Ti2CN4 (space group P-3m1)
functional: GGA-PBEsol
remark: without LO-TO splitting
highest-frequency Γ mode without LO–TO splitting: 2109 cm-1

CsAuMnTe2 (space group Cmme), on the lattice of CsAuHgTe2
functional: DFT-LDA
maximum local spin moment: 4.212 μ_B

BaSrZn4In2Ga2 (space group Amm2), on the lattice of BaSrMg4In2Ga2
functional: r2SCAN meta-GGA
average nearest-neighbor distance ⟨dNN⟩: 2.891 Å
average nearest-neighbor distance at the 8-coordinate Zn site: 3.031 Å

HfZrMoN2 (space group R3m)
functional: PET-OMAD-S (machine-learned potential)
cell volume per atom: 12.8 Å^3/atom

Be3ZnS2Se2 (space group R3m), (0001)-plane biaxial strain: -4.5%
functional: GGA-PBEsol
remark: without LO-TO splitting
highest-frequency Γ mode without LO–TO splitting: 641 cm-1

Co2AlGe (space group P4/mmm), using the Co2AlSi cell parameters
functional: PBEsol+DMFT
largest long-lived d-shell local moment in the paramagnetic state: 0.289 μ_B
instantaneous d-shell moment (maximum over sites): 1.317 μ_B
mass enhancement factor: 1.560

Sc2HfCu2 (space group P-3m1)
functional: r2SCAN meta-GGA
DOS within ~0.2 eV of EF: 0.926 states/eV per atom
Drude plasma energy ħω_p averaged over directions: 2.611 eV
ωp (basal plane): 2.676 eV
c-axis Drude plasma frequency: 2.475 eV
ρλ along the c-axis: 25.30 10⁻¹⁶ Ω m²

NaBaBi (space group P4/nmm)
functional: DFT-LDA
calculated smallest direct gap: 0.351 eV

NbMoPtAl5 (space group Pmm2)
functional: GGA-PBEsol
elastic Debye temperature θD: 475.3 K

Sn3SSe5 (space group R3), +1.2% shear strain between [1-100] and [11-20]
functional: GW (G0W0@HSE06)
calculated smallest direct gap: 1.760 eV
experiment: unstrained Sn3SSe5 (alloy, P-3m1): optical gap = 1.41 eV (300 K, piezoreflectance)

Mg2ZrN2 (space group P-3m1)
functional: DFT-LDA
DOS within ~0.2 eV of EF: 0.243 states/eV per atom

TaMo5 (space group Cmmm)
functional: optPBE-vdW
cell volume per atom: 16.3 Å^3/atom

V2AlC MAX phase (space group P63/mmc)
functional: rVV10
DOS within ~0.2 eV of EF: 0.586 states/eV per atom

RbCuSe (space group I4/mmm)
functional: r2SCAN meta-GGA
average electron effective mass: 0.51 mₑ

HfTiMoCu (space group P4mm)
functional: PET-OMat-S (machine-learned potential)
c44: 30.49 GPa
Poisson's ratio νH in the Hill approximation: 0.367
longitudinal sound velocity vl (polycrystalline): 4.394 km/s
polycrystalline transverse sound velocity: 2.011 km/s
elastic Debye temperature θD: 264.8 K

Al2Sn4O11 (space group P-1)
functional: rVV10
density ρ: 5.279 g cm⁻³
average nearest-neighbor distance ⟨dNN⟩: 1.952 Å
cell length a: 4.087 Å
unit-cell edge length b: 5.603 Å
lattice constant c: 10.58 Å
average nearest-neighbor distance at the 4-coordinate Sn site: 2.084 Å

In3AlN3P (space group P3m1)
functional: HSE06 hybrid DFT
remark: without LO-TO splitting
highest-frequency Γ mode without LO–TO splitting: 717 cm-1

Ba3Ga4O9 (space group R-3m)
functional: AM05
calculated energy gap: 1.96 eV

CdGaSn2 (space group P4/mmm), on the lattice of InGaSn2
functional: optPBE-vdW
remark: doubtful
DOS within ~0.2 eV of EF: 0.525 states/eV per atom
⟨vF⟩: 10.22 10⁵ m/s

Na2AsInTe4 (space group P2/m)
functional: r2SCAN meta-GGA
remark: doubtful
directional harmonic mean hole mass ⟨1/mh*⟩⁻¹: 0.425 mₑ

NiZn5 (space group R32)
functional: GGA-PBEsol
cell volume per atom: 12.9 Å^3/atom

CuAl3 (space group C2/c)
functional: r2SCAN+SOC
DOS within ~0.2 eV of EF: 0.332 states/eV per atom

MgYPdRh (space group F-43m)
functional: M06-SX
⟨vF⟩: 6.769 10⁵ m/s

NaAlSe2 (space group C2/c), +0.8% biaxial strain in the (001) plane
functional: DFT-LDA
remark: doubtful: it relaxed to a cell whose proportions differ from the given one's by over 8%
strain energy per atom: 0.497 meV per atom
mean biaxial stress (tension positive): 0.279 GPa

VSi3C4 (space group Cm)
functional: GGA-PBEsol
net spin moment: 0.11 μB/atom

NaAgLiSb (space group P63mc), (0001)-plane biaxial strain: -0.5%
functional: r2SCAN meta-GGA
strain perpendicular to the (0001) plane: 0.146 %

half-Heusler ScPdBi
functional: HSE06 hybrid DFT
remark: doubtful: it includes the strain energy of another functional's geometry
ΔEf: -1.05 eV per atom

MgZrAuPd (space group F-43m)
functional: HSE06 hybrid DFT
c44: 37.05 GPa
Poisson's ratio νH in the Hill approximation: 0.383
longitudinal sound velocity vl (polycrystalline): 4.186 km/s
polycrystalline transverse sound velocity: 1.820 km/s
elastic Debye temperature θD: 233.4 K

half-Heusler TiCoSb (space group F-43m), (001)-plane biaxial strain: +1.6%
functional: GGA-PBEsol
strain energy per atom: 7.718 meV per atom
mean biaxial stress (tension positive): 4.800 GPa

TaC (space group P-62m)
functional: r2SCAN meta-GGA
remark: without LO-TO splitting
highest-frequency Γ mode without LO–TO splitting: 822 cm-1

Mg4SnSiO8 (space group F-43m)
functional: optB86b-vdW
cell volume per atom: 10.5 Å^3/atom

SbFeO3 (space group Pm)
functional: TM
remark: not the ground state; doubtful
average electron effective mass: 2.53 mₑ